{"formula": "Cs2Mg(TeO3)2", "sg": "P-3m1", "xc": "r²SCAN+rVV10", "density [g/cm³]": 4.99, "E_compound − E_competing phases [meV atom⁻¹]": 68, "crystal binding energy relative to isolated atoms [eV atom⁻¹]": 4.05}
{"formula": "AgTiF5", "sg": "Imm2", "xc": "r²SCAN", "V/N [Å³/atom]": 15.6}
{"formula": "BaNiN", "sg": "P42/mmc", "xc": "r²SCAN+rVV10", "formation enthalpy [eV atom⁻¹]": -0.56}
{"formula": "manganosite (manganese(II) oxide)", "experiment": "formation enthalpy -385 kJ/mol (cubic, 298 K)", "xc": "PBE0", "formation enthalpy [eV atom⁻¹]": -1.91}
{"formula": "K2AgBi", "sg": "Cmcm", "xc": "HSE06", "theoretical direct band gap [eV]": 1.48, "density [g/cm³]": 4.48, "E_compound − E_competing phases [meV atom⁻¹]": -27}
{"formula": "orthorhombic lithium thiogallate", "case": "start: r²SCAN", "experiment": "band gap 3.93 eV (300 K, optical absorption)", "xc": "GW (G0W0 from r²SCAN)", "theoretical band gap [eV]": 4.95}
{"formula": "Sc2Ti2C", "sg": "P-3m1", "xc": "r²SCAN", "formation enthalpy [eV atom⁻¹]": -0.38}
{"formula": "PbFCl-type NdSF", "experiment": "smallest direct gap 2.68 eV (optical)", "xc": "HSE06", "remark": "4f levels left out", "theoretical direct band gap [eV]": 2.07}
{"formula": "PI3", "sg": "R3m", "xc": "HSE06+D3", "magnetic moment [Bohr magnetons per atom]": 0.00}
{"formula": "Rb2LiScF6", "sg": "Fm-3m", "xc": "HSE06", "theoretical direct band gap [eV]": 9.42, "density [g/cm³]": 3.79, "E_compound − E_competing phases [meV atom⁻¹]": 6}
{"formula": "SrMg2(PO4)2", "sg": "P-3", "xc": "AFQMC on cohesion (with the RPA's size correction)", "cohesive energy from auxiliary-field quantum Monte Carlo [eV atom⁻¹]": 5.56, "relative correlation contribution to the cohesive energy [%]": 32}
{"formula": "KTlHfCl6", "sg": "Pc", "xc": "HSEsol", "V/N [Å³/atom]": 29.3}
{"formula": "NpPd2Te", "sg": "Fm-3m", "xc": "r²SCAN+rVV10", "magnetic moment [Bohr magnetons per atom]": 0.00}
{"formula": "iron(II) bromide", "sg": "Pnma", "experiment": "FeBr2 (P-3m1): saturation moment per atom 1.416 μB (in a saturating field, 4.2 K, magnetization above the metamagnetic transition at 3.15 T)", "xc": "r²SCAN+U+rVV10", "magnetic moment [Bohr magnetons per atom]": 0.00}
{"formula": "CaYbO2", "sg": "R-3m", "xc": "PBE0", "formation enthalpy [eV atom⁻¹]": -2.94}
{"formula": "K2AuH5", "sg": "P4/mmm", "xc": "GGA-PBE", "magnetic moment [Bohr magnetons per atom]": 0.00}